calcium nickel oxide CaNiO₃ in P6₃mc; HLE17 (remark: doubtful); electron effective mass m*: 3.18 m₀
lead cadmium sulfide PbCd₃S₄ in Cc; PBEsol; electron effective mass m*: 0.37 m₀
C₆H₁₂N₂PdS₄ in P1̄, at p = 6 GPa; rVV10 (remark: doubtful); electron effective mass m*: 2.21 m₀
Cs2HgPo2 in C2/m; PBEsol; electron effective mass m*: 0.26 m₀
ordered Si₀.₃₇₅Ge₀.₆₂₅O₂ in P1; HSE06; electron effective mass m*: 0.45 m₀
C10H4Br2N4S4 in P21/c, at 1 GPa; LDA; electron effective mass m*: 1.61 m₀
AgK₅O₂Se in P4/mmm; mBJ; electron effective mass m*: 0.78 m₀
HfN₈O₄Ti₇ in Imm2; PBEsol (remark: doubtful); electron effective mass m*: 0.26 m₀
H₈N₂Pb₄S₂ in C2/c; r²SCAN+rVV10+SOC (remark: doubtful); electron effective mass m*: 0.65 m₀
ordered ZnS₀.₅Te₀.₅ in I4̄2d; PBEsol; electron effective mass m*: 0.12 m₀
half-Heusler GePtTi, applied [001]–[110] shear of +1.2%; r2SCAN (remark: doubtful); electron effective mass m*: 0.57 m₀
C3H9Br2ISe in C2/c; r2SCAN (remark: doubtful); electron effective mass m*: 5.44 m₀
CdCu₂Se₄Si in I4̄2m; r2SCAN; electron effective mass m*: 0.11 m₀
Ta2SnO6 in C2/c, at 10 GPa; HSE06 (remark: doubtful); electron effective mass m*: 1.44 m₀
InAl5P2As4 in P3m1, -1% biaxial strain in the (0001) plane; r2SCAN; electron effective mass m*: 0.34 m₀
lithium niobium oxide Li₇NbO₆ in R3, +2% isotropic strain within the (112̄0) plane; LDA (remark: doubtful); electron effective mass m*: 2.59 m₀
BrCsF₂ in R3̄m; PBEsol; electron effective mass m*: 1.18 m₀
hexagonal diamond silicon in P6₃/mmc, applied [0001]–[11̄00] shear of +1.5%; PBEsol (remark: doubtful: the gap is so narrow that the bands may be inverted); electron effective mass m*: 0.27 m₀; vs expt.: unstrained Si (Fd-3m): electron mass = 0.26 mₑ (a conductivity mass)
magnesium hafnium oxide Mg₂HfO₄ in C2/m; HSE06; electron effective mass m*: 0.52 m₀
barium zirconate in I4/mcm, applied [100]–[001] shear of +2.25%; PBEsol (remark: doubtful: the result may have an error that comes from the set-up or the analysis); electron effective mass m*: 0.54 m₀
LaAg5Te4 in C2/m; r2SCAN; electron effective mass m*: 0.05 m₀
HfO3 in Cmcm, +1% biaxial strain in the (010) plane, other dimensions held; optB88-vdW; electron effective mass m*: 1.06 m₀
lanthanum scandium indium oxide La₂ScInO₆ in P2₁/c, at p = 3 GPa; PBEsol; electron effective mass m*: 0.62 m₀
sulfur in P3₂21, +3% isotropic strain within the (112̄0) plane; TASK (remark: doubtful); electron effective mass m*: 0.79 m₀
SrS3 in Aea2, -2.4% biaxial strain in the (001) plane; PBEsol (remark: doubtful: two programs disagree under PBEsol); electron effective mass m*: 0.65 m₀
AsGaInP in Pmm2, -0.8% isotropic strain within the (001) plane; PBEsol; electron effective mass m*: 0.03 m₀
tin platinum sulfide Sn₂PtS₆ in C2/m, at p = 6 GPa; HISS; electron effective mass m*: 0.36 m₀
CuNa₂S₄Sb in I4̄2m; rMS-RPBEl; electron effective mass m*: 0.32 m₀
C₃₈H₂₂ in P2₁/c; LDA (remark: doubtful: the k-points may have missed a band edge, or a crossing of bands); electron effective mass m*: 3.63 m₀
zinc aluminate spinel in Fd3̄m; HSE06; electron effective mass m*: 0.37 m₀
As₃N₅ in C2/c, at p = 10 GPa; PBEsol; electron effective mass m*: 0.28 m₀
vacancy-ordered double perovskite Rb2SeBr6 in Fm-3m, +1.2% uniaxial strain along [111]; TASK (remark: doubtful); electron effective mass m*: 0.58 m₀